BaSe2S [P-42_1m] / PBEsol+D3(BJ) / hole effective mass (harmonic mean over directions): 0.688 m₀
ZrO2 (zirconia) [C2/m], (010) slab, 16.3 Å film / PBEsol / computed lowest direct band-gap energy E_dir: 3.721 eV [measured: bulk ZrO2 (monoclinic, P21/c): smallest direct gap 5.3 eV (electron energy loss spectroscopy)]
Ru3RhAl4 [I4/mmm], (100) surface, 4.2 Å film / r2SCAN / γ_surf: 2.6 J/m²
CaCuPtGe2 [I-4m2], neutral Pt antisite on the Ge site, 25-atom cell / optB88-vdW / electronic DOS in a window of about ±0.4 eV centered on the Fermi energy: 0.437 states/eV per atom
La3Zn2Sn2 [Immm] / optB88-vdW / electronic DOS in a window of about ±0.4 eV centered on the Fermi energy: 0.874 states/eV per atom
AgCu9 [C2/m], (100) slab, 4.0 Å film / PBEsol / γ_surf: 1.9 J/m²
Ni3Sn2 [R-3m], (10-11) slab, 4.4 Å film / LDA (remark: doubtful: it includes the strain energy of another functional's geometry) / γ_surf: 1.4 J/m²
MgZnS2 [Pnma], (010) surface, 5.5 Å film / HSE06 / valence band maximum below the vacuum level: 6.3 eV
NiSi2 (nickel disilicide) [I4/mmm], Ni-site Al, under -0.75% of biaxial strain in the (001) plane, 1 in 8 / TPSS / electronic DOS in a window of about ±0.4 eV centered on the Fermi energy: 0.312 states/eV per atom
FeNbF6 [Fm-3m], neutral vacant Nb site, 32-atom cell / r2SCAN / mean outward displacement of first-shell atoms from the defect site: 0.244 angstrom / max. displacement of host atoms: 0.244 angstrom
Hf2ZnC [R-3m], (11-20) slab, 4.9 Å film / LDA / vacuum work function: 3.3 eV
NiPd5InSn [Amm2] / r2SCAN / computed Eg: 0.0 eV